Computed values

r2SCAN gives Ru₄Ag₃Te₈SeCl (Pm, No. 6) a bulk modulus K of 90 GPa.

r2SCAN predicts that W₄Gd₄SiO₂₀ (I4₁/a, No. 88) has a min. optical phonon freq. of 48 cm^-1.

r2SCAN+U predicts that Ni₄LiO₈ (C2/m, No. 12) has a magnetic moment of 0.08 μ_B/atom.

r2SCAN, for its lowest face predicts that Rh₂Mg₂B (Immm, No. 71) has a γs of 1.20 J/m2 and a WF of 3.23 eV.

an independent-particle absorption spectrum (r2SCAN+rVV10, shifted to HSE06's gap) predicts that GaPHI (P3m1, No. 156) has a theoretical offset of the absorption edge above Eg of 1.35 eV, a refractive-index anisotropy at 589 nm of 0.073 and a refractive index at 589 nm of 2.55.

Meep, on r2SCAN+rVV10 with the gap of HSE06 gives CdIn2SnN4 (Pmn21) an ER of the wire-grid polarizer (WGP) at 193 nm of 40.6 dB and a wire-grid polarizer transmittance at 193 nm of 29 %.

r2SCAN+rVV10 gives rhombohedral BiI₃ (R3̄, No. 148) a formation energy per atom of -0.51 eV/atom. Experimentally, it has a formation enthalpy of -150 kJ/mol (at 298 K).

r2SCAN predicts that CoYC (P4₂/mmc, No. 131) has a magnetic moment of 0.00 μ_B/atom.

rev-vdW-DF2 predicts that CO2 (Pa-3) has a V/N of 14.7 Å^3/atom. In the lab, it shows a volume of 14.82 Å³/atom (150 K, diffraction).

r2SCAN predicts that Li₂SiO₃ (Cmc2₁, No. 36) has a V/N of 9.8 Å^3/atom. In the lab, Li2SiO3 (Cmc21) shows a volume of 9.83 Å³/atom (298 K, diffraction).

r2SCAN+U predicts that AuCo₄Cu₃O₈ (P6̄m2, No. 187) has a formation energy per atom of -1.01 eV/atom.

r2SCAN+rVV10 gives Al4As2S3 (Cmc21) a V/N of 22.6 Å^3/atom.

r2SCAN+rVV10 gives Sn₃PbSe₄ (P2₁/m, No. 11) an E_compound − E_competing phases of 12 meV per atom.

r2SCAN gives Be₁₅Pd₂Li (P3m1, No. 156) a crystallographic density Dx of 3.67 g/cm³, an E_compound − E_competing phases of 14 meV per atom, an energy of cohesion of 3.91 eV/atom and a D(EF) of 0.11 per eV per atom.

r2SCAN+rVV10 predicts that γ-Si3N4 (Fd-3m) has a shear modulus of elasticity of 275 GPa and an E-modulus of 643 GPa. Experiment gives it a shear modulus of 148 GPa (γ, spinel, nanoindentation) and a Young's modulus of 583.8 GPa (cubic spinel (gamma), ceramic, Brillouin scattering).

r2SCAN predicts that PbRh2TiO6 (C2/m) has a crystallographic density Dx of 6.66 g/cm³, an E_compound − E_competing phases of 82 meV per atom and an energy of cohesion of 5.18 eV/atom.

HSE06 predicts that ScSe₂ (C2/m, No. 12) has a theoretical VBM–CBM gap of 1.94 eV.

r2SCAN+rVV10 gives SnZnO₂ (Pca2₁, No. 29) a shear modulus of elasticity of 18 GPa and an E-modulus of 47 GPa.

r2SCAN+rVV10 predicts that Li3SbSe3 (Pna21) has a shear modulus of elasticity of 14 GPa and an E-modulus of 35 GPa.

r2SCAN predicts that the (311) facet of In₉O₈ (Fm3̄m, No. 225) has a specific surface energy of 0.46 J/m2.

r2SCAN+rVV10 predicts that Tl2Mg3Te4 (Pnma) has a V/N of 36.3 Å^3/atom.

r2SCAN predicts that TiNb6MoC8 (Fm-3m) has a magnetic moment of 0.00 μ_B/atom.

r2SCAN+rVV10 gives triclinic NbS₃ a formation energy per atom of -0.95 eV/atom.

rev-vdW-DF2 gives CaTl₂Te₂ (R3̄m, No. 166) a crystallographic density Dx of 6.73 g/cm³ and an E_compound − E_competing phases of 36 meV per atom.

r2SCAN+rVV10 gives the (0001) surface of Tb4Mn3GeO14 (R-3m) (remark: may be polar) a specific surface energy of 1.76 J/m2.

r2SCAN predicts that Ge3N4 (I-43d) has a crystallographic density Dx of 5.77 g/cm³, an E_compound − E_competing phases of 58 meV per atom and an energy of cohesion of 4.50 eV/atom. In the lab, Ge3N4 (hexagonal) shows a density of 5.25 g/cm³ (powder, 298 K).

r2SCAN predicts that the (111) facet of WTa₂B₂ (P4/mbm, No. 127) has a specific surface energy of 3.71 J/m2.

r2SCAN predicts that HgAs2 (P41212) has a magnetic moment of 0.00 μ_B/atom.

r2SCAN predicts that NiCoZr₂GeSb (R3m, No. 160) has a bulk modulus K of 147 GPa.

r2SCAN gives GaMo₂Ti (P4₂/mmc, No. 131) a formation energy per atom of -0.24 eV/atom.

r2SCAN+rVV10 predicts that Tl3TmF6 (P21/c) has a V/N of 19.5 Å^3/atom.

r2SCAN gives NbZrC₂ (R3̄m, No. 166) a crystallographic density Dx of 7.16 g/cm³, an E_compound − E_competing phases of -4 meV per atom, an energy of cohesion of 7.68 eV/atom and a D(EF) of 0.31 per eV per atom.